Formula  Symmetry  Case  experimental value  Method  Remark  Result
orthorhombic AuLa  Pnma  -  -  DFT-PBEsol  -  formation enthalpy -0.79 eV/atom
marcasite-type RuAs₂  Pnnm  -  volume = 16.61 Å³/atom (diffraction)  revPBE  -  mean atomic volume 17.4 Å³/atom
orthorhombic GaGd₄SbS₉  Aea2  -  -  HSEsol  -  spin moment at the Gd site 6.98 μ_B
hexagonal Pb₃Y₅  P6₃/mcm  -  -  r²SCAN+D3  -  a-axis lattice constant 8.990 angstrom; lattice constant c 6.612 angstrom
spessartine (Al₂Mn₃Si₃O₁₂)  -  -  -  B3LYP  -  calculated smallest direct band-gap energy Eg,dir 5.57 eV
half-Heusler PdErSb  -  -  a = 6.472 Å (single crystal, single-crystal X-ray diffraction)  r²SCAN+D4  -  a-axis lattice constant 6.499 angstrom
Ag8SnSe6  Pmn21  -  formation enthalpy = -320.4 kJ/mol, or -0.2214 eV/atom (EMF with Ag4RbI5 solid electrolyte)  DFT (r2SCAN)  it relaxed far from the starting structure  formation enthalpy -0.21 eV/atom
rhodochrosite (MnCO3)  R-3c  -  ordered moment = 5 μB (calcite, for Mn)  optB86b-vdW  -  spin moment at the Mn site 4.16 μ_B
fluorite ThO₂  -  -  shear modulus = 97.2 GPa (298 K, isotropic average from single-crystal elastic constants), Young's modulus = 241 GPa (ceramic, typical value), Poisson's ratio = 0.28 (fluorite, 298 K), C11 = 367 GPa (fluorite, single crystal, 300 K, ultrasonic pulse-echo), C12 = 106 GPa (fluorite, single crystal)  revPBE  -  effective isotropic shear modulus μ 83.3 GPa; orientation-averaged Young's modulus 216 GPa; Poisson coefficient ν in the isotropic approximation 0.299; elastic constant C11 342 GPa; elastic constant C12 98.7 GPa; elastic constant C13 98.7 GPa
BiTeI  P3m1  -  -  BLYP  it relaxed far from the starting structure; the highest polar mode's  zone-center transverse-optic mode frequency ωTO 135 1/cm
CuMnO2  C2/m  -  -  HSEsol  in its own antiferromagnetic order  magnetization M 0.00 μB/atom
rhombohedral AlPrO₃  R-3c  -  -  AM05  4f levels left out  calculated smallest direct band-gap energy Eg,dir 4.16 eV
orthorhombic PdTi martensite  -  -  -  r²SCAN+D4  in its own antiferromagnetic order  magnetization M 0.00 μB/atom
Heusler SnMnNi₂  Fm-3m  -  a = 6.052 Å (L2_1)  r²SCAN+D3  -  a-axis lattice constant 5.990 angstrom
monoclinic B₄C  Cm  -  B4C (rhombohedral, R-3m): static permittivity = 10  revPBE  -  static dielectric constant ε0 8.2
zincblende GaP  -  -  formation enthalpy = -100.2 kJ/mol, or -0.5193 eV/atom (zincblende, 298 K)  LAK  -  formation enthalpy -0.59 eV/atom
Ca4Al6WO16  I-43m  -  -  r²SCAN+D4  -  effective isotropic shear modulus μ 36.5 GPa; orientation-averaged Young's modulus 96.4 GPa; Poisson coefficient ν in the isotropic approximation 0.321; elastic constant C11 115 GPa; elastic constant C12 77.1 GPa; elastic constant C13 77.1 GPa
B20 MnSi  -  -  a = 4.548 Å (B20 (FeSi type))  rVV10  -  a-axis lattice constant 4.533 angstrom
wurtzite InN  P6₃mc  -  Debye temperature = 660 K (298 K)  revPBE+D3  -  longitudinal elastic wave velocity 5.35 km/s; transverse speed of sound 2.73 km/s; θ_Debye 363 K
pyrite-type OsSe₂  -  -  formation enthalpy = -120.1 kJ/mol (298.15 K)  BLYP  -  formation enthalpy -0.08 eV/atom
monoclinic Al₄BaSe₇  Pc  -  -  r²SCAN-L  -  formation enthalpy -1.24 eV/atom
chalcopyrite FeAgSe₂  I-42d  -  -  revTPSS  in its own antiferromagnetic order  magnetization M 0.00 μB/atom
L21 MnFe₂Si  -  -  -  vdW-DF3-opt2  -  formation enthalpy -0.35 eV/atom
half-Heusler PtYSb  -  using the r²SCAN-relaxed structure  band gap = 0.16 eV (high-temperature resistivity)  B3LYP  -  calculated band gap Eg 0.98 eV